{"formula": "AlGaO3", "sg": "R3m", "xc": "GW (G₀W₀@PBE)", "calculated smallest direct gap [eV]": 5.052, "measured": "AlGaO3 (alloy, R-3c): band gap = 6.45 eV (film, XPS energy-loss onset)"}
{"formula": "Sc2AlGaO6", "sg": "R3", "xc": "GGA-PBEsol", "calculated smallest direct gap [eV]": 4.491}
{"formula": "TiCs2Cl3Br3", "sg": "R3m", "case": "at 4.5 GPa", "xc": "TPSS", "calculated smallest direct gap [eV]": 1.637}
{"formula": "CaK2C2O6", "sg": "R-3m", "xc": "PBE0@PBE", "calculated smallest direct gap [eV]": 7.296}
{"formula": "rocksalt BaS", "sg": "Fm-3m", "xc": "GGA-PBE", "calculated smallest direct gap [eV]": 2.348, "measured": "smallest direct gap = 3.94 eV (NaCl type, single crystal, 2 K, direct gap at X point)"}
{"formula": "Ca2Sr2As2O", "sg": "Cmm2", "case": "+2% biaxial strain in the (100) plane", "xc": "PBE0@PBE", "calculated smallest direct gap [eV]": 2.867}
{"formula": "α-quartz SiO2", "case": "+1.2% biaxial strain in the (0001) plane", "xc": "HSE06@PBE", "calculated smallest direct gap [eV]": 7.778, "measured": "unstrained SiO2 (P42/mnm): optical gap = 8.75 eV (single crystal, 290 K, optical absorption threshold)"}
{"formula": "Sr2CdWO6", "sg": "I4/m", "case": "on the lattice of Sr2MgWO6", "xc": "rSCAN", "calculated smallest direct gap [eV]": 3.491}
{"formula": "ScIn3O6", "sg": "R3", "xc": "RPBE", "calculated smallest direct gap [eV]": 2.188}
{"formula": "ScBiO3", "sg": "P3m1", "xc": "GGA-PBEsol", "calculated smallest direct gap [eV]": 1.405}
{"formula": "GeO", "sg": "Cmc21", "case": "at 4 GPa", "xc": "GW (G₀W₀@PBE)", "calculated smallest direct gap [eV]": 2.487}
{"formula": "ZrHf3S8", "sg": "C2/m", "case": "+2% uniaxial strain along [001]", "xc": "PBE+D3(BJ)", "calculated smallest direct gap [eV]": 0.854}
{"formula": "Sn2GeSi", "sg": "R3m", "case": "+3.6% biaxial strain in the (0001) plane, other dimensions held", "xc": "PBE0", "calculated smallest direct gap [eV]": 0.744}
{"formula": "AlIn2SbAs2", "sg": "I-4m2", "case": "-3% biaxial strain in the (001) plane", "xc": "DFT-LDA", "remark": "doubtful: the gap is so narrow that the bands may be crossed or inverted", "calculated smallest direct gap [eV]": 0.065}
{"formula": "Ag2TaNbO6", "sg": "R3", "xc": "GGA-PBEsol", "calculated smallest direct gap [eV]": 1.708}
{"formula": "Ge3Si3N8", "sg": "Pm", "xc": "HSE06@PBE", "calculated smallest direct gap [eV]": 4.509}
{"formula": "ScGa2Al2N5", "sg": "C2/m", "case": "on the lattice of ScIn2Al2N5", "xc": "DFT-LDA", "calculated smallest direct gap [eV]": 2.042}
{"formula": "WMoSe3Te", "sg": "P3m1", "case": "+2% biaxial strain in the (0001) plane", "xc": "PBE+D3(BJ)", "remark": "doubtful: the gap is so narrow that the bands may be crossed or inverted", "calculated smallest direct gap [eV]": 0.579}
{"formula": "WMoO6", "sg": "P4mm", "case": "+2.4% biaxial strain in the (110) plane", "xc": "HSE06@PBE", "remark": "doubtful: the cells may differ in a second way, such as a distortion that only some of them made, so their differences needn't come from the stated change", "calculated smallest direct gap [eV]": 1.410}
{"formula": "BiSbBr6", "case": "2D slab", "xc": "HSE06@PBE", "calculated smallest direct gap [eV]": 3.416}
{"formula": "TiZrSr2O6", "sg": "Fm-3m", "xc": "LDA+U", "calculated smallest direct gap [eV]": 2.673}
{"formula": "anatase-type SnO2", "case": "+2.4% biaxial strain in the (001) plane, other dimensions held", "xc": "GGA-PBEsol", "calculated smallest direct gap [eV]": 1.485, "measured": "SnO2 (P42/mnm): band gap = 3.6 eV (n-type)"}
{"formula": "TiSiC2", "sg": "P3m1", "xc": "WC", "calculated smallest direct gap [eV]": 1.309}
{"formula": "LuGa3O6", "sg": "Cm", "xc": "GGA-PBE", "calculated smallest direct gap [eV]": 2.357}